We ran PBEsol0 on beta-indium monoselenide (space group P63/mmc, #194) and found that its computed Eg (direct) is 1.659 eV. When it is measured, the band gap is 1.34 eV (single crystal, 17 K, optical absorption edge).
When Rb3TaTe4 (space group I-43m, #217) (+3.6% (001) biaxial strain, out-of-plane dimension fixed) is calculated with r2SCAN+rVV10, the CBM effective mass is 0.83 m0.
We ran rVV10 on Ga2B4N3As3 (space group Amm2, #38) (remark: doubtful) and found that its CBM effective mass is 0.46 m0.
We ran PET-OMat-S (machine-learned potential) on NaMg3CdP3 (space group Pmm2, #25) (remark: without LO-TO splitting) and found that its highest phonon wavenumber at q = 0 (without LO–TO splitting) is 342 cm⁻¹.
When RhCu2Al3 (space group P-3m1, #164) is calculated with hybrid DFT (HSE06), the ΔEf is -0.62 eV atom⁻¹.
When double perovskite La2ZnIrO6 (under 2.5 GPa) is calculated with DFT (r2SCAN), the unit-cell edge length a is 5.566 Å, the b-axis lattice constant is 5.707 Å, the c-axis lattice parameter is 9.599 Å, the volumetric mass density is 8.405 g cm⁻³, the mean nearest-neighbour distance is 2.099 Å and the smallest first-neighbour distance of lanthanum is 2.395 Å. When La2ZnIrO6 (P21/c) is measured, a = 5.599, b = 5.682 Å (300 K, powder XRD, on the paper's own axes).
We ran DFT (PBEsol) on cesium hexafluorosilicate (space group Fm-3m, #225) (biaxially strained by +2% in the (111) plane) and found that its strain energy per atom is 1.260 meV per atom and its mean biaxial stress (tension positive) is 0.504 GPa.
When CoPt6Al (space group P4/mmm) is calculated with DFT (PBEsol), the volume is 14.3 Å^3/atom.
When CaPb2O5 (space group C2/c, #15) is calculated with hybrid DFT (HSE06) (remark: doubtful), the directionally averaged hole effective mass (harmonic mean) is 1.480 m0.
When LiLa2AuO2Te2 (space group P-4m2) is calculated with hybrid DFT (HSE06), the ΔEf is -2.25 eV atom⁻¹.
We ran OFR2 on rocksalt cadmium selenide (-0.75% uniaxial strain parallel to [001]) and found that its N(E) within ~0.2 eV of EF is 0.261 states/eV per atom, its avg. Fermi velocity vF is 3.584 10⁵ m/s, its strain energy per atom is 0.531 meV per atom and its applied uniaxial stress (σ > 0 for tension) is -0.821 GPa.
When RbNaCuP (space group P21/m) is calculated with hybrid DFT (HSE06), the computed Eg (direct) is 1.965 eV and the directionally averaged hole effective mass (harmonic mean) is 1.337 m0.
We ran DFT (r2SCAN) on Zn5SnSe4Te2 (space group Pmm2) and found that its volume is 22.2 Å^3/atom.
When Hf4RhCu (space group Cmmm) is calculated with DFT (r2SCAN) (remark: doubtful: two programs disagree under PBEsol), the index of refraction at 589 nm is 3.514 and the extinction coefficient k at 193 nm is 2.332.
We ran WC on AuSnAs (space group C2, #5) (remark: doubtful: it includes the strain energy of another functional's geometry) and found that its ΔEf is -0.08 eV atom⁻¹.
When cubic antiperovskite Ba3SnO (under 6 GPa) is calculated with DFT (r2SCAN), the unit-cell edge length a is 5.261 Å, the volumetric mass density is 6.233 g cm⁻³, the mean nearest-neighbour distance is 2.849 Å, the smallest first-neighbour distance of tin is 3.720 Å, the d_max from Sn to its first coordination shell is 3.720 Å and the volume change is -10.85 %. Measurements on Ba3SnO (Pm-3m) at ambient pressure find a = 5.444 Å (single crystal, 295 K, single-crystal XRD).
We ran AM05 on Al4B2P5Sb (space group P3m1) (remark: doubtful) and found that its N(E) within ~0.4 eV of EF is 0.124 states/eV per atom.
We ran DFT (PBEsol) on WRu5 (space group P-62m) and found that its volumetric mass density is 13.92 g cm⁻³, its mean nearest-neighbour distance is 2.650 Å, its unit-cell edge length a is 4.710 Å, its c-axis lattice parameter is 4.281 Å and its mean bond length between the Ru site and its 12 nearest neighbours is 2.685 Å.
We ran r2SCAN+D3(BJ) on KSbCl4 (space group C2/m, #12) and found that its volume is 29.4 Å^3/atom.
When ordered Ta0.5Nb0.5ZrTi2As2 (space group Amm2, #38) is calculated with DFT-LDA, the N(E) within ~0.4 eV of EF is 0.691 states/eV per atom.
When Hf2ZrSn2Se10 (space group P-3m1) is calculated with PET-MAD-S 1.6+D3(BJ) (machine-learned potential), the elastic stiffness constant C44 is 8.75 GPa and the ν_VRH is 0.252.
We ran hybrid DFT (HSE06) on PbSnMgTe3 (space group Imm2, #44) (biaxially strained by +3% in the (100) plane) and found that its computed E_gap is 0.30 eV.
When SnCd3Se4 (space group P2/c, #13) is calculated with hybrid DFT (HSE06) (remark: doubtful: it includes the strain energy of another functional's geometry), the ΔEf is -0.56 eV atom⁻¹.
We ran DFT (r2SCAN) on Ca3SiO (space group Imma, #74) and found that its ΔEf is -1.64 eV atom⁻¹.
We ran PET-OMat-S (machine-learned potential) on FePd2Ni5 (space group I4/mmm, #139) and found that its elastic stiffness constant C44 is 112.0 GPa, its ν_VRH is 0.308, its longitudinal sound speed in the polycrystalline material is 5.486 km s⁻¹, its polycrystalline shear wave velocity is 2.889 km s⁻¹ and its elastic Debye temperature θD is 418.9 K.
We ran DFT (PBEsol) on Tl2TeO4 (space group I4/mmm) (remark: doubtful) and found that its c-axis lattice parameter is 14.41 Å.
We ran DFT (r2SCAN) on PdNi3GeSi3 (space group R3, #146) (uniaxial strain ∥ [11-20]: +2%, transverse dimensions constant) and found that its N(E) within ~0.2 eV of EF is 0.342 states/eV per atom, its strain energy per atom is 3.344 meV per atom and its applied uniaxial stress (σ > 0 for tension) is 4.213 GPa.
We ran DFT (r2SCAN) on Zn3Sb2 (space group C2/m) (+2.4% biaxial strain in the (010) plane, other dimensions held) and found that its strain energy per atom is 7.918 meV per atom and its mean biaxial stress (tension positive) is 2.081 GPa.
When VCu (space group P4/mmm, #123) (using the VNi cell parameters) is calculated with v2-sregTM, the computed E_gap is 0.00 eV.
We ran hybrid DFT (HSE06) on MgPbZn2Se2S2 (space group Cm, #8) and found that its CBM effective mass is 0.26 m0.
We ran PET-OMAD-S (machine-learned potential) on ordered Sn0.5Ge0.5C2 (space group P3m1, #156) and found that its volume is 10.9 Å^3/atom.
We ran hybrid DFT (HSE06) on Sn4H8N2S2 (space group C2/c, #15) (biaxially strained by -1% in the (001) plane) and found that its computed Eg (direct) is 2.778 eV.